crystal & symmetry & case & theory & remark & result & lab value \\
\hline
GeSiO$_3$ & P2/c, No. 13 & - & r²SCAN & - & polycrystalline shear wave velocity 3.119 km/s; Θ$_D$ (elastic) 424.0 K & - \\
barium calcium sulfide (Ba$_2$CaS$_3$) & P$\bar{3}$m1, No. 164 & - & r2SCAN0 & - & calculated lowest direct band-gap energy E$_{dir}$ 4.346 eV & - \\
FeRh$_2$In intermetallic & P4/mmm, No. 123 & P4/mmm atomic arrangement with 33% mixed pairs & GGA-PBEsol & - & cell volume per atom 14.6 Å3/atom & - \\
Rh$_2$CoPb intermetallic & I4/mmm, No. 139 & - & PBEsol+DMFT & - & largest lasting magnetic moment of any d shell in the paramagnetic regime 1.829 μB; largest instantaneous d-shell moment m$_{inst}$ 1.974 μB & - \\
FeCoSi & P63/mmc & - & RPA@PBEsol & doubtful: it includes the strain energy of another functional's geometry & formation energy per atom -0.25 eV/atom & - \\
C$_6$H$_{11}$NSe$_5$ & P1, No. 1 & under 6 GPa pressure & TPSSh & - & calculated lowest direct band-gap energy E$_{dir}$ 1.886 eV & - \\
Mg$_3$Cd$_3$Se$_4$Te$_2$ & P3m1, No. 156 & - & r²SCAN & - & hole effective mass (harmonic mean over directions) 0.369 m₀; Hill-averaged shear modulus G$_H$ 15.48 GPa; Young's modulus E in the Hill approximation 41.77 GPa; elastic modulus C$_{11}$ 71.59 GPa; elastic modulus C$_{12}$ 35.49 GPa & - \\
Ca2SnGeO6 & I4/m & - & G0W0+BSE & - & reflectivity at 589 nm 11.22 %; index of refraction at 589 nm 2.007 & - \\
MgSc$_5$Mn$_3$Ni$_3$ intermetallic & Imm2, No. 44 & - & HISS & - & calculated bandgap energy 0.00 eV & - \\
Mn3Pt & P63/mmc & - & DFT-LDA & - & cell volume per atom 11.2 Å3/atom & Mn3Pt (Pm-3m): volume 14.08 Å³/atom (diffraction) \\
silver thioarsenate (Ag$_3$AsS$_4$) & Pmn2$_1$, No. 31 & +2% (100) biaxial strain & HSE & - & unit-cell edge length a 7.739 angstrom; b-axis length 7.130 angstrom; unit-cell parameter c 6.789 angstrom; mass density 4.670 g/cm³; mean nearest-neighbor separation 2.331 angstrom; distance from silver to the closest atom in its first coordination shell 2.567 angstrom & Ag3AsS4 (Pmn21): a = 7.801, b = 6.973, c = 6.567 Å (diffraction, on the paper's own axes) \\
SRO (SrRuO$_3$) & I4/mcm, No. 140 & under 4.5 GPa pressure & r²SCAN & - & magnetic moment 0.40 Bohr magnetons per atom & SrRuO3 (orthorhombic distorted perovskite (GdFeO3 type), Pnma) at ambient pressure: saturation moment per atom 0.28 μB (high-field magnetization) \\
IrCoAl$_2$ intermetallic & P4/mmm, No. 123 & constrained to the IrCoGa$_2$ lattice & rSCAN & - & magnetic moment 0.11 Bohr magnetons per atom & - \\
Zn3MgO & Pm-3m & - & HSE & - & average DOS within approximately ±0.2 eV of the Fermi level 0.278 states/eV per atom; elastic modulus C$_{11}$ 63.91 GPa; elastic modulus C$_{12}$ 81.63 GPa; elastic modulus C$_{44}$ 30.62 GPa & - \\
iron nickel selenide (FeNiSe$_4$) & P2$_1$/c, No. 14 & - & PET-OMat-S (machine-learned potential) & - & cell volume per atom 16.8 Å3/atom & - \\
cubic perovskite cesium manganese chloride & - & - & GGA-PBEsol & - & formation energy per atom -1.51 eV/atom & CsMnCl3 (CsMnCl3-I, rhombohedral, R-3m): formation enthalpy -228.8 kcal/mol (298 K, solution calorimetry) \\
C$_{18}$H$_8$N$_4$O$_2$ & C2/m, No. 12 & under 1 GPa pressure & optB86b-vdW & doubtful & effective mass of electrons 1.38 m₀ & - \\
HgCdZn5O7 & R3m & - & MACE-MPA-0 (machine-learned potential) & - & formation energy per atom -1.29 eV/atom & - \\
yttrium tantalate (YTaO$_4$) & Cmc2$_1$, No. 36 & - & optPBE-vdW & - & bulk modulus B$_0$ 111 GPa & - \\
zirconium titanium selenide (ZrTi$_2$Se$_6$) & P$\bar{3}$1m, No. 162 & - & r2SCAN+D3(BJ) & - & cell volume per atom 23.1 Å3/atom & - \\
Cu$_6$BiSn intermetallic & P$\bar{6}$m2, No. 187 & - & LAK & - & calculated bandgap energy 0.00 eV & - \\
B2 NiTi & - & under 16 GPa pressure & r²SCAN & - & reflectivity at 589 nm 25.23 %; 589 nm extinction coefficient 1.264; index of refraction at 193 nm 0.749; 193 nm extinction coefficient 2.493 & - \\
scandium chromium aluminum oxide (ScCr$_2$AlO$_6$) & R3, No. 146 & under uniaxial strain of -0.8% in the [0001] direction & HSE & - & maximum atom-resolved spin moment 2.613 μB & - \\
ordered Ag$_2$Te$_{0.5}$S$_{2.5}$ & I4/m, No. 87 & under 5 GPa pressure & r²SCAN & - & cell volume per atom 18.3 Å3/atom & - \\